At the the study of a defect in HSE06 (with r²SCAN+rVV10's lattice and size correction) level, a Ca atom occupying a Ga lattice site (CaGa) in Ga₇Te₁₀ (space group R32) shows a donor level below the CBM (HSE06) of 1.16 eV, an EA − E_VBM of the defect (HSE06) of 0.68 eV and a HSE06-calculated depth ΔE of the deepest defect level from the closer of Ec and Ev of 0.68 eV.
At the HSE level, AlCNSi (space group P3m1) shows a calculated smallest valence-to-conduction band separation at the same k-point of 5.39 eV.
According to r²SCAN, NbNpO₄ (space group C2/c) has a crystal elongation from the Wulff construction of 1.07, an equilibrium crystal shape (ECS) flatness of 1.27, an area fraction of the dominant facet family in the Wulff shape of 25 %, a Wulff-shape surface energy Σγ_hkl A_hkl/ΣA_hkl of 0.966 J/m^2, a formation energy of a 5 nm nanoparticle of -3.171 eV atom⁻¹ and a sphericity of the equilibrium crystal shape of 0.93.
At the r²SCAN level, the Ni₂Si₂Y(103) surface (space group I4/mmm) (ISPIN = 1) shows a γ_surf of 1.58 J/m^2.
According to r²SCAN+rVV10, the CuSi₂Zr₂(101) surface (space group C2/m) has an electron work function of 4.04 eV.
At the r²SCAN+D4 level, Ag₄F₄₈SbTa₇ (space group P1) shows a density ρ of 5.25 g/cm³ and an energy above the convex hull of competing phases of -1 meV per atom.
At the HSE level, Ba₂BiNdO₆ (space group C2/m) (remark: 4f levels left out) shows a calculated smallest valence-to-conduction band separation at the same k-point of 3.61 eV and a calculated SOC-corrected band gap of 3.50 eV.
According to r²SCAN+rVV10, the (110) surface of La3B2N4 (space group Immm) has an electron work function of 2.29 eV.
According to HSE06 with spin-orbit coupling, GaSiO3 (space group P-31m) has a difference between the direct and fundamental band gaps (HSE06+SOC) of 0.00 eV and a decrease in the HSE06 bandgap on including SOC of 0.00 eV.
At the G0W0 from r²SCAN level, double perovskite Ba₂MgO₆U shows a calculated G₀W₀ gap of 5.09 eV.
According to r²SCAN, AgK (space group R3̄m) has a density ρ of 2.87 g/cm³, an energy above the convex hull of competing phases of 46 meV per atom, a crystal binding energy relative to isolated atoms of 1.81 eV atom⁻¹ and a N(EF) of 0.32 per eV per atom.
According to GGA-PBEsol, the (011) surface of Th5AsS4 (space group Immm) has a γ_surf of 1.21 J/m^2.
At the RPBE level, the (100) surface of HfTa3C4 (space group Pm-3m) (remark: on the HfTaC2 side of (100), O next to Hf, H to C) shows a DFT-RPBE energy of side-by-side H₂O dissociation products of -0.41 eV.
At the r²SCAN, from the Fermi surface level, Co₄GaMn₃ (space group I4/mmm) shows a mean plasma frequency of 2.87 eV.
At the a hybrid's calculation of manganese's light (HSE06 ΔSCF on r²SCAN+U's structure, scaled to measurement) level, Br₄CdMg (space group C2/m) shows an Eem(Mn²⁺) of 1.921 eV.
At the r²SCAN level, Ni₅Pt (space group Cmmm) shows an average vacancy-set energy of 1.21 eV.
At the r²SCAN level, LaAg5Cd7 (space group Imm2) shows a density ρ of 8.95 g/cm³, an energy above the convex hull of competing phases of 14 meV per atom, a crystal binding energy relative to isolated atoms of 2.15 eV atom⁻¹ and a N(EF) of 0.50 per eV per atom.
According to the study of a defect (r²SCAN, against HSE06's band edges), interstitial Na in orthorhombic ZnGeN2 (space group Pna21) has a mid-gap defect formation energy in the most favourable chemical-potential limit of 3.58 eV and an energy to form the interstitial from its elemental reservoir at a mid-gap Fermi level of 2.30 eV.
At the r²SCAN+D4 level, Hf₃S₂ (space group I4/mmm) shows a modulus of rigidity (G) of 73 GPa and an elastic modulus of 177 GPa.
According to r²SCAN, the MoP₂(010) surface (space group Cmc2₁) has an electron work function of 4.89 eV.
According to r²SCAN, BaO₁₁Zr₅ (space group P2₁/c) has a compression modulus of 111 GPa.
At the r²SCAN level, the Ruddlesden-Popper Mo₂O₇Sr₃(001) surface shows a H₂O adsorption energy (r2SCAN) of -1.12 eV, a NH₃ adsorption energy (r2SCAN) of -0.70 eV and an E_ads(H₂O) − E_ads(NH₃) (r2SCAN) of -0.414 eV.
According to r²SCAN+D4, BiTe₃Y (space group P2₁/m) has a modulus of rigidity (G) of 15 GPa and an elastic modulus of 38 GPa.
According to r²SCAN+rVV10, KSe₄Tb (space group P4/nbm) (remark: 4f moments left out) has a net spin moment of 0.00 μB/atom.